First-principles data

Formula; Symmetry; Case; Method; Bandgap from single-shot GW on top of HSE06 [eV]; Minimum direct quasiparticle gap within a single spin channel (G_0W_0, HSE06 starting point) [eV]; Spin splitting of the conduction band edge (HSE06+G0W0) [eV]; Valence band edge spin splitting (HSE06+G0W0) [eV]; experimental value
cubic RbNiF₃; No. 221; start: HSE06; G0W0 from HSE06; 8.87; 8.89; 0.00; 0.00; -
MnO; No. 119; start: HSE06; G0W0 from HSE06; 2.37; 2.51; 0.00; 0.00; MnO (Fm-3m): band gap = 4.13 eV (powder, UV-vis spectroscopy)
CuCrF₆; No. 148; start: HSE06; G0W0 from HSE06; 2.17; 2.20; 4.33; 2.72; -
La2CoMnO6; R-3; start: HSE06; G0W0 from HSE06; 2.60; 3.39; 0.47; 0.32; -
AgMnF3; I4/mcm; start: HSE06; G0W0 from HSE06; 4.33; 4.39; 0.00; 0.00; -
Ni(OH)₃; No. 146; start: HSE06; G0W0 from HSE06; 3.05; 3.18; 0.48; 0.29; -
ilmenite-type NiMnO₃; No. 148; start: HSE06; G0W0 from HSE06; 3.50; 3.54; 0.13; 0.04; NiMnO3 (rhombohedral, R-3): band gap = 2.2 eV (nanostructure, UV-visible absorption)
CoCrF₆; No. 14; start: HSE06; G0W0 from HSE06; 4.27; 4.30; 0.00; 0.00; -